Simulation summary

PET-MAD-S 1.6 (machine-learned potential) gives BeHgSn₂As₄ in I-42m, tetragonal a volume per atom of 25 Å³ per atom. r2SCAN meta-GGA predicts that Ca2BiSbO6 in R-3 has a volume per atom of 14 Å³ per atom. As measured, unstrained TiO2 (Pbca) has a volume of 10.72 Å³/atom (diffraction). r²SCAN+D3(BJ)-ATM gives brookite TiO2 in Pbca (-1.6% uniaxial strain along [001]) a volume per atom of 11 Å³ per atom. DFT-LDA predicts that In₂SnGeTe₆ in P31m, trigonal has a volume per atom of 32 Å³ per atom. rev-vdW-DF2 predicts that Ta4Rh in I4/m has a volume per atom of 17 Å³ per atom. MACE-MPA-0 (machine-learned potential) gives CuBiO2 in C2/m a volume per atom of 18 Å³ per atom. r2SCAN meta-GGA predicts that Li₂Ga₂Se₃Te in C2, monoclinic (+1% biaxial strain in the (010) plane) has a volume per atom of 25 Å³ per atom. r²SCAN+SOC gives Mg₄RhCu in P4/mmm, tetragonal a volume per atom of 17 Å³ per atom. DFT (PBEsol) gives ZrHf₂Ru₃ in P4/mmm, tetragonal a volume per atom of 17 Å³ per atom. r²SCAN+D3(BJ) predicts that ZrSb₂O₆F₂ in P-3m1, trigonal has a volume per atom of 15 Å³ per atom. HSE06 hybrid DFT predicts that Sc3Hf2ZrP6 in C2/m has a volume per atom of 18 Å³ per atom. Measurements on MoNi3 (Pmmn) find a volume of 11.90 Å³/atom (diffraction). DFT-LDA predicts that MoNi₃ in P6₃/mmc, hexagonal has a volume per atom of 11 Å³ per atom.